{"compound": "KCrO2F", "space_group": "P21/m", "method": "PBE+U", "V/N [A^3/atom]": 19}
{"compound": "CdSnO₂", "space_group": "P4/nmm, No. 129", "system": "at 1.5 GPa", "method": "optB88-vdW", "V/N [A^3/atom]": 17}
{"compound": "CoCu₂Sn", "space_group": "P6̄m2, No. 187", "method": "PET-OMat-S (machine-learned potential)", "remark": "not the ground state", "V/N [A^3/atom]": 16}
{"compound": "dinickel germanide", "space_group": "P6₃/mmc, No. 194", "method": "PBEsol", "V/N [A^3/atom]": 11}
{"compound": "SiGe", "space_group": "P3m1, No. 156", "system": "-1% uniaxial strain along [1-100]", "method": "Tersoff (force field)", "V/N [A^3/atom]": 21}
{"compound": "CuPt-ordered InGaAs2", "space_group": "R3m", "method": "PET-MAD-S 1.6+D3(BJ) (machine-learned potential)", "V/N [A^3/atom]": 25}
{"compound": "GeTa₂C₂Sn", "space_group": "P3m1, No. 156", "method": "MACE-MPA-0 (machine-learned potential)", "V/N [A^3/atom]": 17}
{"compound": "cesium silver indium chloride double perovskite", "space_group": "Fm3̄m, No. 225", "system": "+2% uniaxial strain along [111]", "experimental value": "unstrained Cs2AgInCl6 (Fm-3m): volume = 28.68 Å³/atom (213 K, diffraction)", "method": "MACE-MPA-0+D3(BJ) (machine-learned potential)", "V/N [A^3/atom]": 29}
{"compound": "MgZnO₂", "space_group": "C2/m, No. 12", "system": "at 10 GPa", "method": "PBEsol", "V/N [A^3/atom]": 9}
{"compound": "CuAu-ordered Ga₂PAs", "system": "+1% uniaxial strain along [001]", "method": "PBE", "V/N [A^3/atom]": 23}
{"compound": "α-tin", "system": "at 1 GPa", "experimental value": "Sn (Fd-3m) at ambient pressure: volume = 34.19 Å³/atom (diffraction)", "method": "r2SCAN+D3(BJ)", "V/N [A^3/atom]": 34}
{"compound": "sodium germanate", "space_group": "Cmc2₁, No. 36", "experimental value": "volume = 13.78 Å³/atom (diffraction)", "method": "PBEsol", "V/N [A^3/atom]": 14}